Computed values

[rVV10] Ni2Al2Se5 (P-3m1, trigonal) (remark: not the ground state; doubtful): B0 = 45 GPa
[DFT (PBEsol)] MgNi5 (Cmmm): B0 = 173 GPa
[r2SCAN meta-GGA] MgHgZn2TeSe3 (P1): B0 = 53 GPa
[r2SCAN+rVV10] Ge2TeSe (P4/mmm, tetragonal): B0 = 59 GPa [lab value: Ge2TeSe (alloy, R3m): bulk modulus = 43 GPa (synchrotron powder XRD in a diamond anvil cell)]
[MACE-MPA-0 (machine-learned potential)] Sc6Ru3Ir2 (Immm): B0 = 129 GPa
[DFT (PBEsol)] NbCoPtAl (F222, orthorhombic): B0 = 209 GPa
[r2SCAN meta-GGA] Ta4Ru3RhGa2Al2 (Imm2, orthorhombic): B0 = 217 GPa
[r2SCAN meta-GGA] Ti2V4MoWSi4 (Cm, monoclinic): B0 = 189 GPa